DFT results

| Formula | Symmetry | Functional | Atomic volume [Å³/atom] | measured |
|---|---|---|---|---|
| orthorhombic OsB2 | Pmmn | GGA-PBEsol | 9.1 | volume 9.14 Å³/atom (diffraction) |